Calculated properties

As measured, RhSeCl (P63mc) has a band gap of 1.4 eV (powder, 295 K, transmission EELS onset). At the GW (G0W0@r²SCAN) level, RhSeCl (space group P63mc) (start: r²SCAN) shows a calculated E<sub>gap</sub> of 2.1 eV.

At the GGA-PBE level, the Li-Re-Al compound Li<sub>2</sub>ReAl<sub>2</sub> (space group No. 166) shows a V/N of 15 Å3/atom.

At the r²SCAN level, the lithium aluminum germanide Li<sub>2</sub>AlGe<sub>3</sub> (space group No. 115) shows a photon-energy span of the hyperbolic band of 0.00 eV, a CIELAB chroma of 3, a lightness in CIE L*a*b* colour space of 74, a color coordinate a* of 1, a yellowness (b*) of -3 and a plasma energy (minimum over polarisation directions) of 2.89 eV.

At the r²SCAN+rVV10 level, CsSnBrCl<sub>2</sub> (space group No. 127) shows a larger of the average electron and hole effective masses of 0.17 mₑ.

According to r²SCAN+rVV10, AcSb (space group Fm-3m) has a net magnetic moment μ of 0.0 μB/atom.

At the r²SCAN+rVV10 level, the potassium rhodium palladium carbide K<sub>4</sub>RhPdC<sub>4</sub> (space group No. 164) shows a V/N of 24 Å3/atom.

At the r²SCAN+U level, the sodium manganese oxide NaMn<sub>2</sub>O<sub>4</sub> (space group No. 10) shows a formation energy of -2.0 eV atom⁻¹.

At the r²SCAN+rVV10, from the optical spectrum level, the actinium magnesium telluride Ac<sub>2</sub>MgTe<sub>7</sub> (space group No. 65) shows a free-carrier plasma frequency ω<sub>p</sub> of 5.19 eV.

Measurements on TlSbS2 (weissbergite, P-1) find a density of 6.1 g/cm³ (X-ray). At the r²SCAN+rVV10 level, TlSbS2 (space group R3) shows a calculated density of 6.15 g/cm3, an E<sub>compound</sub> − E<sub>competing</sub> phases of 36 meV/atom and an E<sub>coh</sub> of 3.21 eV atom⁻¹.

At the r²SCAN level, corderoite (Hg<sub>3</sub>S<sub>2</sub>Cl<sub>2</sub>) shows an electron effective mass m* of 0.38 mₑ.

According to r²SCAN+rVV10, NaHgVO4 (space group Cmcm) has a calculated density of 5.82 g/cm3 and an E<sub>coh</sub> of 4.52 eV atom⁻¹.

In the lab, Ca2Bi (I4/mmm) shows a volume of 30.71 Å³/atom (diffraction). According to r²SCAN, Ca2Bi (space group I4/mmm) has a V/N of 33 Å3/atom.

According to r²SCAN, Ba<sub>3</sub>Sc<sub>2</sub>O<sub>5</sub>Te (space group No. 123) has an electron effective mass m* of 0.61 mₑ.

According to r²SCAN, GdOsH6 (space group R3m) has a calculated density of 6.81 g/cm3, an E<sub>compound</sub> − E<sub>competing</sub> phases of 170 meV/atom and an E<sub>coh</sub> of 3.52 eV atom⁻¹.

At the r²SCAN level, the Na-Mg-Hg-Bi compound NaMgHgBi (space group No. 216) shows a calculated density of 7.64 g/cm3 and an E<sub>coh</sub> of 1.71 eV atom⁻¹.

According to r²SCAN, Cu<sub>2</sub>ZnSiS<sub>4</sub> (space group No. 31) has an ε<sub>∞</sub> (r2SCAN) of 6.70.

Measurements on Sr2Bi (I4/mmm) find a density of 5.75 g/cm³ (La2Sb type, X-ray diffraction). According to r²SCAN+rVV10, the Sr-Bi compound Sr<sub>2</sub>Bi (space group No. 139) has a calculated density of 5.49 g/cm3, an E<sub>compound</sub> − E<sub>competing</sub> phases of 25 meV/atom, an E<sub>coh</sub> of 3.09 eV atom⁻¹ and an electronic density of states at the Fermi level N(E<sub>F</sub>) of 0.29 per eV per atom.

According to r²SCAN+rVV10, the cesium platinum hydride Cs<sub>3</sub>PtH<sub>3</sub> (space group No. 123) has a calculated density of 5.25 g/cm3, an E<sub>compound</sub> − E<sub>competing</sub> phases of 24 meV/atom and an E<sub>coh</sub> of 2.56 eV atom⁻¹.

According to r²SCAN, Si<sub>5</sub>O(PO<sub>4</sub>)<sub>6</sub> (space group No. 148) has a V/N of 12 Å3/atom.

According to HSE06+D3, FeOCl-type ZrNI has a calculated E<sub>gap</sub> of 2.2 eV.

Experiment gives CuI (F-43m) an electron mass of 0.3 m_e (quoted handbook value) and a hole mass of 1.4 m_e (from emission band temperature shift, exciton-electron collision emission). According to r²SCAN+rVV10, beta-CuI (space group No. 164) has an electron effective mass for density of states calculations of 0.25 mₑ, an electron effective mass in the lightest direction of 0.18 mₑ, a maximum directional electron effective mass of 0.31 mₑ, a vertical energy gap from the conduction band edge to the next band up of 1.42 eV, a hole density-of-states effective mass of 3.87 mₑ and a smallest principal effective mass of holes of 1.99 mₑ.

According to HSE, the cesium rubidium gold arsenide CsRb<sub>2</sub>Au<sub>3</sub>As<sub>2</sub> (space group No. 166) has a calculated min. direct gap of 1.83 eV.

According to r²SCAN+rVV10, the Sr-Pr-Pt compound SrPr<sub>4</sub>Pt<sub>5</sub> (space group No. 63) has a highest Drude plasma frequency along any direction of 5.04 eV and a range of the plasma energy ħω_p over all directions (highest minus lowest) of 3.15 eV.

At the HSE level, the strontium telluride SrTe (space group No. 216) shows a formation energy of -1.7 eV atom⁻¹.